formula & space group & system & theory & remark & result & expt. \\
\hline
Li2Si3O7 & Pbcm & +0.8% uniaxial strain along [100] & r²SCAN+rVV10 & doubtful & hole effective mass m$_{h}$* harmonically averaged over directions 4.543 m₀ & - \\
BiMgKCl$_{6}$ & P312 & 3 GPa & PBEsol+D3(BJ) & - & hole effective mass m$_{h}$* harmonically averaged over directions 1.924 m₀ & - \\
LuYH$_{2}$O$_{2}$S$_{2}$ & Pm & (001) biaxial strain, ε = +2.4% & SCAN & - & volume per atom 15 Å³ per atom & - \\
TaLaO$_{4}$ & Pbca & - & MS-PBEl & - & calculated minimum vertical band gap 2.825 eV & - \\
ZnCa$_{2}$Ge & Fm$\bar{3}$m & - & mBEEF & - & volume per atom 25 Å³ per atom & - \\
Al5As4Sb & I-4 & +1.5% uniaxial strain along [001] & r2SCAN & - & calculated minimum vertical band gap 2.003 eV & - \\
Ga$_{2}$TaO$_{4}$ & Imma & - & BEEF-vdW & doubtful: it includes the strain energy of another functional's geometry & ΔH$_{f}$ -1.8 eV/atom & - \\
Y2Pt3PdGa2 & P3m1 & - & HSE06 & doubtful: it includes the strain energy of another functional's geometry & ΔH$_{f}$ -1.2 eV/atom & - \\
Al$_{5}$GaP$_{4}$As$_{2}$ & Cm & - & PET-OMAD-S+D3(BJ) (machine-learned potential) & - & volume per atom 21 Å³ per atom & - \\
WZr$_{2}$Si$_{2}$ & P4/mbm & (001) biaxial strain, ε = +1.6% & r2SCAN & - & out-of-plane strain normal to (001) -1.381 % & - \\
cubic HfSrO$_{3}$ & Pm$\bar{3}$m & - & HSE06 & - & calculated electronic band gap 5.3 eV & band gap = 6.1 eV (cubic perovskite) \\
CuLaOSe & P4/nmm & - & r2SCAN & - & volume per atom 18 Å³ per atom & volume = 18.19 Å³/atom (diffraction) \\
Sn$_{2}$CdZnO$_{6}$ & R3 & - & r2SCAN & - & cell length a 5.413 angstrom; cell parameter along the c axis 14.11 angstrom; D$_{calc}$ 7.112 g/cm3; ⟨d$_{NN}$⟩ 2.062 angstrom & - \\
Cd$_{4}$SSe$_{2}$Te & P$\bar{4}$m2 & uniaxial strain ∥ [001]: +0.5% & HSE06 & - & calculated electronic band gap 1.3 eV & - \\
Zr2Ti2Ru3N7 & R3m & - & PET-OMat-S (machine-learned potential) & without LO-TO splitting & highest optical phonon frequency at Γ 634 cm⁻¹ & - \\
BiSn$_{2}$Ag$_{6}$Ni$_{3}$ & P3m1 & - & WC & - & density of states within about 0.4 eV of the Fermi energy 0.451 states/eV per atom & - \\
MnZn$_{4}$Se$_{4}$Te & I$\bar{4}$ & - & r2SCAN & - & maximum atom-resolved spin moment 4.444 μ_B; orbital contribution to the magnetic moment of the most magnetic element 0.011 μ_B & - \\
D022 Pt$_{3}$V & - & (100) biaxial strain, ε = -0.75% & r2SCAN & - & density of states within about 0.2 eV of the Fermi energy 0.767 states/eV per atom; average v$_{F}$ 3.927 10⁵ m/s; near-E$_{F}$ spin polarization 43.76 %; maximum atom-resolved spin moment 1.275 μ_B; strain energy per atom 1.911 meV atom⁻¹; average in-plane stress (σ$_{xx}$ + σ$_{yy}$)/2 (tensile > 0) -2.679 GPa & unstrained Pt3V (phase not stated): ordered moment = 1 μB (for V, 1.7 K, atomically ordered) \\
NiZnO$_{2}$ & R3m & ↑↑ spin arrangement & LDA & - & density of states within about 0.4 eV of the Fermi energy 0.599 states/eV per atom; near-E$_{F}$ spin polarization -61.62 %; maximum atom-resolved spin moment 1.439 μ_B & - \\
HfBaSb$_{2}$O$_{8}$ & C2/m & - & LDA & doubtful: it includes the strain energy of another functional's geometry & ΔH$_{f}$ -2.3 eV/atom & - \\
Pd$_{9}$Cr$_{2}$Mg & I4/mmm & - & PET-OMat-S (machine-learned potential) & not the ground state & elastic constant C$_{44}$ 80.82 GPa; Voigt-Reuss-Hill Poisson ratio ν$_{VRH}$ 0.286; isotropic aggregate V$_{P}$ 4.219 km/s; transverse acoustic velocity v$_{T}$ in polycrystalline form 2.311 km/s; Debye temperature Θ$_{D}$ from the average sound velocity 310.5 K & - \\
TiAlAuSe$_{4}$ & I$\bar{4}$ & in the unit cell of AgAlTiSe$_{4}$ & PBEsol & - & photon energy at which the absorption coefficient reaches 10 μm⁻¹ 1.327 eV; optical reflectivity at a wavelength of 589 nm 41.27 %; 589 nm refractive index 3.390; optical constant k at λ = 589 nm 1.954; 193 nm refractive index 1.924; optical constant k at λ = 193 nm 1.516 & - \\
Si$_{3}$GeC$_{4}$ & Cm & Cm chemical order, 33% hetero-pairs & PET-MAD-S 1.6 (machine-learned potential) & - & E$_{rel}$ (reference: Cm ordering, 42% unlike pairs) 1.008 meV atom⁻¹ & - \\
HfSe & P6$_{3}$/mmc & - & RPA@PBEsol & doubtful: it includes the strain energy of another functional's geometry & ΔH$_{f}$ -1.2 eV/atom & - \\
Nb$_{3}$TiS$_{8}$ & P$\bar{3}$m1 & (0001) biaxial strain, ε = -3% & r²SCAN+D3(BJ) & - & density of states within about 0.4 eV of the Fermi energy 0.422 states/eV per atom; strain energy per atom 24.54 meV atom⁻¹; average in-plane stress (σ$_{xx}$ + σ$_{yy}$)/2 (tensile > 0) -7.006 GPa & - \\
Au$_{2}$Ti & I4/mmm & +3.6% [100]/[001] shear strain & r2SCAN & - & net spin moment 0.2 μB/atom & - \\
Mg2Y3Sn & P-3m1 & -1.2% biaxial strain in the (0001) plane & SevenNet-0 (machine-learned potential) & - & strain energy per atom 1.895 meV atom⁻¹; average in-plane stress (σ$_{xx}$ + σ$_{yy}$)/2 (tensile > 0) -0.937 GPa & - \\
K2MgGeS4 & I-42m & - & PET-MAD-S 1.6 (machine-learned potential) & - & ΔH$_{f}$ -1.3 eV/atom & - \\
SnZnV$_{4}$C$_{2}$ & P$\bar{6}$m2 & - & PBEsol & - & volume per atom 12 Å³ per atom & - \\
Zn$_{2}$HgCdS$_{4}$ & I$\bar{4}$2m & in the unit cell of MgHgZn$_{2}$S$_{4}$ & DSH & - & calculated minimum vertical band gap 2.422 eV & - \\
AlGaFe & I4mm & 2 GPa & r2SCAN & - & calculated electronic band gap 0.2 eV & - \\
TaWIrNi5 & Amm2 & - & PET-OMat-S (machine-learned potential) & - & ΔH$_{f}$ -0.3 eV/atom & - \\